Formula; Space group; Case; experimental value; Theory; Remark; Result
titanium diboride; P6/mmm, No. 191; using the ZrB₂ cell parameters; -; PBEsol; doubtful; Drude plasma energy ħω_p along the c axis 3.276 eV
B32 LiGa; -; ε_biax = -3% in the (001) plane; -; PBEsol; -; "Drude plasma energy ħω_p along the c axis 3.698 eV; direction-averaged ρλ 32.23 10⁻¹⁶ Ω m²; ρλ figure of merit for c-axis transport 24.74 10⁻¹⁶ Ω m²; strain energy 6.330 meV/atom; mean in-plane stress σ_∥ (positive = tensile) -2.588 GPa; average electron speed at the Fermi level 5.976 10⁵ m/s"
α-ditantalum carbide; P3̄m1, No. 164; at a pressure of 6 GPa; -; r2SCAN; doubtful; Drude plasma energy ħω_p along the c axis 4.150 eV
alpha-wolfram; -; ε_biax = -2% in the (001) plane; "W (Im-3m): product of resistivity and mean free path 10.1 10⁻¹⁶ Ω m² (film, by Fuchs' model, Fuchs-Sondheimer fit of resistivity against thickness); unstrained W (Im-3m): plasma energy 6.41 eV (Drude fit by eye to infrared optical constants)"; PBE; -; "Drude plasma energy ħω_p along the c axis 7.967 eV; direction-averaged ρλ 7.494 10⁻¹⁶ Ω m²; in-plane ρλ product 7.479 10⁻¹⁶ Ω m²; ρλ figure of merit for c-axis transport 7.525 10⁻¹⁶ Ω m²"
AgTi; I4₁/amd, No. 141; -; -; PBEsol; -; "Drude plasma energy ħω_p along the c axis 4.119 eV; direction-averaged ρλ 11.64 10⁻¹⁶ Ω m²; in-plane ρλ product 13.36 10⁻¹⁶ Ω m²; ρλ figure of merit for c-axis transport 9.257 10⁻¹⁶ Ω m²"
AlB2-type zirconium boride; P6/mmm, No. 191; at a pressure of 10 GPa; -; r2SCAN; doubtful; Drude plasma energy ħω_p along the c axis 4.527 eV
anti-CdCl2-type yttrium hypocarbide; -; -; -; r2SCAN; doubtful; Drude plasma energy ħω_p along the c axis 1.388 eV
TaNbC; P3m1, No. 156; -; -; r2SCAN; doubtful; Drude plasma energy ħω_p along the c axis 3.617 eV
NbRhCoAl; P4mm, No. 99; -; -; PBEsol; doubtful; Drude plasma energy ħω_p along the c axis 5.335 eV